Calculated properties

According to revTPSS, 1T-ZrS2 (remark: it relaxed far from the starting structure) has a formation energy of -1.60 eV/atom. In experiments on ZrS2 (P-3m1), the formation enthalpy is -135.3 kcal/mol (298 K).
At the r²SCAN+D4 level, monoclinic KSi2P3 [C2/c] shows a formation energy of -0.43 eV/atom.
According to rVV10, hexagonal Yb2Ni12P7 [P-6] has a formation energy of -0.64 eV/atom.
At the vdW-DF2 level, CdCr2S4 thiospinel shows a formation energy of -0.83 eV/atom.
According to PBE+D3, PtPb [P63/mmc] has a formation energy of -0.18 eV/atom. As measured, it has a formation enthalpy of -69 kJ/mol, or -0.36 eV per atom (give or take 0.034, by direct synthesis calorimetry).
At the revPBE+D3 level, Heusler LiPd2Ge [Fm-3m] shows a formation energy of -0.72 eV/atom.
At the r²SCAN+D3 level, B2 IrAl [Pm-3m] shows a formation energy of -1.05 eV/atom. In the lab, it shows a formation enthalpy of -185.5 kJ/mol (powder, direct synthesis calorimetry).
According to PET-OMATPES (a learned potential that was trained on r²SCAN), at its own relaxed structure and not DFT's, A15 Nb3Sn has a formation energy of -0.22 eV/atom. Experimentally, NbSn0.3333 (alloy, Pm-3n) has a formation enthalpy of -21.59 kJ/mol (298 K, Knudsen effusion mass spectrometry at high temperature).